Calculated properties

When KBiHfS4 in Cm is calculated with r2SCAN+rVV10, the volume is 28.4 Å³ per atom.

When Li3CoMnO5 in C2/m is calculated with r2SCAN+U (remark: the magnetic order is undecided), the largest atomic moment is 2.61 μB, the magnetisation is 0.00 T and the lead of parallel spins over the best other order is 0.0 meV per magnetic atom.

When LiLu2Os3 in P63/mmc, No. 194 (without spin polarization) is calculated with r2SCAN, the formation energy is -0.26 eV per atom.

When ZrNI in P-3m1, No. 164 is calculated with r2SCAN, the density is 5.87 g/cm³, the energy above competing phases is 38 meV/atom and the cohesive energy is 5.52 eV/atom. As measured, ZrNI (FeOCl type, Pmmn) has a density of 5.31 g/cm³ (X-ray density, X-ray powder diffraction).

We ran PBE on dolomite CaMg(CO3)2 in R-3, No. 148 and found that its volume is 11.1 Å³ per atom. In experiments on it, the volume is 10.67 Å³/atom (297 K, diffraction).

When Ba2NiSnO6 in Fm-3m, No. 225 is calculated with r2SCAN, the density is 6.73 g/cm³ and the cohesive energy is 4.86 eV/atom.

When MgZn3Te4 in P-4m2, No. 115 is calculated with PBEsol, the rise of pressure for each kelvin at fixed volume and 300 K by PBEsol is 1.02 MPa/K.

When Tl4HgSeS2 in C2/m, No. 12 is calculated with HSE06, the theoretical least direct gap is 1.25 eV.

When FeIrO4 in P21/c is calculated with r2SCAN+U, the magnetic moment is 0.00 μB per atom.

When PHF2 in P-1, No. 2 is calculated with HSE06, the theoretical band gap is 4.10 eV.

When Hg2FePd3Se6 in P-3m1, No. 164 is calculated with r2SCAN, the formation energy is -0.35 eV per atom.

We ran r2SCAN on K5Sb4 in C2/m and found that its magnetic moment is 0.00 μB per atom.

When Rb2InH2(BH4) in P21/m, No. 11 is calculated with r2SCAN, the formation energy is -0.34 eV per atom.

When ScCoSi in Pnma, No. 62 is calculated with r2SCAN, the density is 5.04 g/cm³, the energy above competing phases is -59 meV/atom, the cohesive energy is 5.26 eV/atom and the states at Fermi level is 0.33 per eV per atom.

When yellow-phase CsPbI3 is calculated with r2SCAN+rVV10, the density is 5.39 g/cm³, the energy above competing phases is -22 meV/atom and the cohesive energy is 2.84 eV/atom.

We ran r2SCAN on Li2ZnSi in P63/mmc, No. 194 and found that its formation energy is -0.32 eV per atom.

We ran r2SCAN on CaCu3Ge4O12 in Im-3, No. 204 and found that its formation energy is -1.65 eV per atom.

When BiCuO2 in P21/m, No. 11 is calculated with optB86b-vdW, the density is 7.79 g/cm³ and the energy above competing phases is 25 meV/atom.

When Cs2Co2O5 in Aea2 is calculated with r2SCAN+U, the energy above competing phases is 104 meV/atom.

When NiO in P63/mmc, No. 194 is calculated with r2SCAN+U, the formation energy is -1.21 eV per atom. Experimentally, NiO (Fm-3m) has a formation enthalpy of -244 kJ/mol, or -1.26 eV/atom (298 K).

When Ba2MnScO5 in Pmc21, No. 26 (transition: Néel) is calculated with r2SCAN+U fit to orders, Monte Carlo, the Néel temperature by the fit to orders is 98 K.

We ran r2SCAN on CaAuGa3 in I4mm, No. 107 and found that its formation energy is -0.56 eV per atom.

We ran HSE06 on cubic Li3Bi and found that its theoretical least direct gap is 1.56 eV.

We ran r2SCAN+rVV10 on Ra2CdAs2 in Cmc21, No. 36 and found that its shear modulus is 20 GPa and its Young's modulus is 51 GPa.